First-principles data

Task: estimate the DFT-PBEsol result for ZnS (P3m1) ((112̄0) plane strained biaxially by -1%).
Answer: V/N 19.0 Å³ per atom
When unstrained ZnS (16-layer polytype, P63mc) is measured, the volume is 19.78 Å³/atom (diffraction).

Q: What does r2SCAN+D3(BJ)-ATM give for MoZr₂N (C2/m)?
A: The electronic DOS in a window of about ±0.4 eV centered on the Fermi energy is 0.673 states/eV per atom.

Q: What does DFT-HSE06 give for Ni₃C (R3̄c)?
A: The V/N is 9.5 Å³ per atom.

Q: What does LAK give for MgTiRhTl (F4̄3m)?
A: The CBM effective mass is 1.21 m0.